formula, symmetry, case, method, remark, volume [Å³ per atom], experimental value
LiI, P63mc, -, MACE-MPA-0+D3(BJ) (machine-learned potential), -, 31, LiI (Fm-3m): volume = 27.00 Å³/atom (diffraction)
CuScF2Cl2, P4mm, -, DFT-LDA, -, 15, -
ordered MoS0.25Se0.75Te, P3m1, -0.8% biaxial strain in the (0001) plane, PET-OMat-S+D3(BJ) (machine-learned potential), -, 21, -
HfMoTi2O8, Cmmm, -, DFT (PBEsol), -, 11, -
Sn2SSe3, P-3m1, +1% biaxial strain in the (0001) plane, PBE+D3, -, 26, -
CaGe2, Cmmm, -, DFT (PBEsol), -, 23, -
Pt2ZnSn, F-43m, -, PET-OMAD-S (machine-learned potential), -, 16, -
IrO2, Pa-3, -, rVV10, -, 10, IrO2 (P42/mnm): volume = 10.68 Å³/atom (diffraction)
In2Ga2AlP5, R3m, at 1.5 GPa, PBE+D3(BJ), -, 22, -
SnSi7C8, Pm, +1.5% biaxial strain in the (001) plane, DFT (PBE), -, 11, -
4H-ZnS, -, +0.8% biaxial strain in the (10-10) plane, DFT-LDA, -, 19, "unstrained ZnS (4-layer polytype, P63mc): volume = 19.81 Å³/atom (diffraction)"
Pr3Ni6Ga2, Im-3m, -, DFT (PBE), -, 17, -
In6PAs3Sb2, P3m1, -2.4% biaxial strain in the (0001) plane, DFT (PBE), -, 30, -
Bi, C2/m, -, DFT (PBEsol), -, 32, Bi (R-3m): volume = 35.38 Å³/atom (diffraction)
SnReTe4, P2/m, -, PET-OMAD-S (machine-learned potential), doubtful: it relaxed to a cell whose proportions differ from the given one's by over 8%, 28, -
InBSb2, P3m1, at 6 GPa, DFT (PBEsol), -, 22, -